Computed values

orthorhombic InGeI₃ (No. 63), Pb substituting for In, 1 in 6 by vdW-DF2 → calculated widest gap near the Fermi level 1.585 eV, calculated gap between filled and empty levels 0.000 eV
cubic Mg₃Al₂Si₃O₁₂ (No. 230) by HSE → calculated widest gap near the Fermi level 7.058 eV, calculated gap between filled and empty levels 7.058 eV; vs measured: band gap 8.7 eV (pyrope, 300 K, normal-incidence specular reflectance)
triclinic Ba₄BO₇ (No. 1), middle pair by LC-ωPBE (remark: doubtful) → calculated widest gap near the Fermi level 4.969 eV
monoclinic Cd₄Hg₃Se₃Te₄ (No. 8), neutral Cd-site vacancy (site 3 of 4), 42-atom cell by r²SCAN → calculated widest gap near the Fermi level 0.239 eV, calculated gap between filled and empty levels 0.000 eV
zinc-blende indium antimonide (No. 216), Gd substituting for In, 25% Gd by r²SCAN → calculated widest gap near the Fermi level 0.751 eV, calculated gap between filled and empty levels 0.751 eV; vs measured: undoped InSb (F-43m): band gap 0.16 eV
LuSBr (Pmmn), As substituting for S, 1 in 8 by BEEF-vdW → calculated widest gap near the Fermi level 1.878 eV, calculated gap between filled and empty levels 0.284 eV
hexagonal Ga₃AlSe₄ (No. 186) by DFT-LDA → calculated widest gap near the Fermi level 1.034 eV, calculated gap between filled and empty levels 1.034 eV
vanadium diselenide, two-dimensional (2D) nanosheet by r²SCAN → calculated widest gap near the Fermi level 0.621 eV, calculated gap between filled and empty levels 0.621 eV
AgAlGeSe4 (I-4) by DD-RSH-CAM → calculated widest gap near the Fermi level 2.753 eV, calculated gap between filled and empty levels 2.753 eV; vs measured: AgAlGeSe4 (phase not stated): band gap 2.02 eV
monoclinic indium disilicate (No. 12), Pt substituting for In, 1 in 6 by r²SCAN → calculated widest gap near the Fermi level 1.483 eV, calculated gap between filled and empty levels 1.483 eV
tetragonal cadmium silicon phosphide (No. 122), Fe substituting for Cd, 1 in 10 by HSE → calculated widest gap near the Fermi level 1.828 eV, calculated gap between filled and empty levels 1.828 eV, net spin moment of the cell 4 μB, largest spin moment on one atom 3.507 μB; vs measured: undoped CdSiP2 (I-42d): band gap 2.2 eV
rhombohedral Al₅As₃Sb₂ (No. 160), P substituting for As (site 1 of 3), 1 in 21 by HSE → calculated widest gap near the Fermi level 1.337 eV, calculated gap between filled and empty levels 1.337 eV